Formula  Symmetry  System  Method  Remark  Result  observed
In2CdSiO6  R-3  -  PET-MAD-S 1.6 (machine-learned potential)  -  C44 59.18 GPa; polycrystalline Poisson's ratio ν (Hill average) 0.296; speed of sound (longitudinal, polycrystalline) 6.291 km s⁻¹; transverse acoustic velocity vT in polycrystalline form 3.387 km s⁻¹; Debye temperature derived from elastic moduli 500.4 K  -
Au2CaSiSTe3  Cm  -  DD-PBE0  -  computed energy band gap 1.15 eV  -
K2SiAs2  Ibam  -  rev-vdW-DF2  -  formation energy from the elements -0.45 eV/atom  -
InAuTe2  I-42d  -  r2SCAN  -  V/N 33.4 Å^3/atom  -
La3SbBiAs  C2/c  at 1.5 GPa  r2SCAN  -  distance from Bi to its farthest first-shell neighbor 3.323 Å; ΔV/V -2.487 %  -
scheelite-type MoCaO4  -  +1% biaxial strain in the (110) plane, other dimensions held  r2SCAN  -  computed energy band gap 3.81 eV  unstrained MoCaO4 (tetragonal scheelite, I41/a): band gap = 4.5 eV (single crystal, optical absorption)
Ag2CdO4  I41/a  -  SevenNet-0 (machine-learned potential)  -  frequency of the lowest Γ-point optical mode (negative values denote imaginary frequencies) 76.63 cm^-1  -
TlAs  P4/nmm  -  LDA  doubtful  density of states within about 0.2 eV of the Fermi energy 0.425 states/eV per atom  -
SrRuP  P4/nmm  -  HSE06  -  frequency of the lowest Γ-point optical mode (negative values denote imaginary frequencies) 82.29 cm^-1  -
Zn5TiSb  P4/mmm  -  PBEsol  -  bulk resistivity at room temperature 25.3 μΩ-cm  -
HfAu4  I4/m  +0.5% uniaxial strain along [001]  PBEsol  -  frequency of the lowest Γ-point optical mode (negative values denote imaginary frequencies) 78.74 cm^-1  -
ZrBi2SrO6  R3  at 4 GPa  optB88-vdW  -  computed direct gap Eg,dir 3.219 eV  -
TeAsI  P63mc  -  LDA  -  formation energy from the elements -0.30 eV/atom  -
InFeF6  P-1  -1.5% uniaxial strain along [11-20]  PBEsol  -  maximum zone-centre phonon frequency ω_max of the modelled cell 590.7 cm^-1; maximum local spin moment 4.039 Bohr magnetons; strain energy 0.261 meV atom⁻¹; uniaxial stress (+ tensile, − compressive) -0.399 GPa  -
SnAgLu  P63mc  on the lattice of ScAgSn  PBEsol  -  ab-plane electron-phonon resistivity at 300 K 14.80 μΩ-cm; c-axis resistivity due to electron-phonon scattering at 300 K 41.74 μΩ-cm; electron-phonon interaction constant lambda 0.099; electron MFP at 300 K 25.44 nm  -
Sr3Ga2O6  I4/mmm  -  PBEsol  -  electron effective mass 0.34 m₀  -